Pd1 Pt1 Si1 V1 (Pmc2₁) / WC / density of states within about 0.2 eV of the Fermi energy: 0.834 states/eV per atom / electron spin polarization in an energy window around E_F: 29.57 % / maximum spin magnetic moment on a single atom: 0.997 μ_B
Fe5Cu3 (I4/mmm) / r²SCAN / density of states within about 0.2 eV of the Fermi energy: 0.652 states/eV per atom / electron spin polarization in an energy window around E_F: -57.45 % / maximum spin magnetic moment on a single atom: 2.847 μ_B
Co2 Ni1 Pt1 (I4/mmm) / r²SCAN+rVV10 / density of states within about 0.2 eV of the Fermi energy: 0.729 states/eV per atom / Fermi-surface average of v_F: 4.280 10⁵ m/s / electron spin polarization in an energy window around E_F: -63.25 % / maximum spin magnetic moment on a single atom: 2.012 μ_B
Mn3 Se1 Te2 (Imm2) / PBE / density of states within about 0.2 eV of the Fermi energy: 0.372 states/eV per atom / electron spin polarization in an energy window around E_F: -38.35 % / maximum spin magnetic moment on a single atom: 4.796 μ_B
Sc4GeAlC2 (P-6m2) / r²SCAN / density of states within about 0.2 eV of the Fermi energy: 0.309 states/eV per atom
Hg2SSe (R-3m), on the lattice of Pb2SSe / LDA / density of states within about 0.2 eV of the Fermi energy: 0.542 states/eV per atom / Fermi-surface average of v_F: 4.005 10⁵ m/s
TaWMo2As4 (Pmm2), on the lattice of TaWMo2P4 / vdW-DF-cx / density of states within about 0.2 eV of the Fermi energy: 0.448 states/eV per atom
Hf1 Si4 Ta1 Ti2 (Pmmm), P = 3 GPa / optB88-vdW / density of states within about 0.2 eV of the Fermi energy: 0.534 states/eV per atom
Ni1 Si1 (Pmmn), (001) plane strained biaxially by +3.6%, remaining dimensions unchanged / PW91 / density of states within about 0.2 eV of the Fermi energy: 0.315 states/eV per atom / Fermi-surface average of v_F: 5.503 10⁵ m/s / E_strained − E_unstrained: 32.98 meV atom⁻¹ / average of the two in-plane principal stresses (tension taken as positive): 11.64 GPa
I2 P2 Sb1 Ta1 (P6̄m2), in the SbTaAs₂I₂ lattice / rev-vdW-DF2 / density of states within about 0.2 eV of the Fermi energy: 0.518 states/eV per atom
Cu3 Mg1 O4 (P3m1) / PBEsol / density of states within about 0.2 eV of the Fermi energy: 0.936 states/eV per atom / electron spin polarization in an energy window around E_F: -3.43 % / maximum spin magnetic moment on a single atom: 0.064 μ_B
Ga2 S2 Se1 (P3̄m1), P = 1 GPa / PBE+D3(BJ) / density of states within about 0.2 eV of the Fermi energy: 0.416 states/eV per atom
Au3 Cd1 Sn1 (P3m1), shear strain of +3.6% between the [112̄0] and [0001] directions / LDA / density of states within about 0.2 eV of the Fermi energy: 0.263 states/eV per atom / E_strained − E_unstrained: 2.660 meV atom⁻¹ / shear stress τ: 1.163 GPa
CoFe (Cmmm) / PBE / density of states within about 0.2 eV of the Fermi energy: 0.862 states/eV per atom / Fermi-surface average of v_F: 3.685 10⁵ m/s / electron spin polarization in an energy window around E_F: -63.09 % / maximum spin magnetic moment on a single atom: 2.566 μ_B; vs experiment: CoFe (Pm-3m): ordered moment = 2.9 μB (for Fe)
Mn1 Zn3 (P6₃/mmc) / PBEsol / density of states within about 0.2 eV of the Fermi energy: 0.423 states/eV per atom / electron spin polarization in an energy window around E_F: -17.89 % / maximum spin magnetic moment on a single atom: 2.896 μ_B; vs experiment: Mn1 Zn3 (α): ordered moment = 2.5 μB (for Mn, neutron diffraction)
Fe1 Pt1 (R3̄m) / PBEsol / density of states within about 0.2 eV of the Fermi energy: 0.755 states/eV per atom / Fermi-surface average of v_F: 4.479 10⁵ m/s / electron spin polarization in an energy window around E_F: -50.06 % / maximum spin magnetic moment on a single atom: 2.831 μ_B; vs experiment: Fe1 Pt1 (P4/mmm): ordered moment = 2.8 μB (for Fe)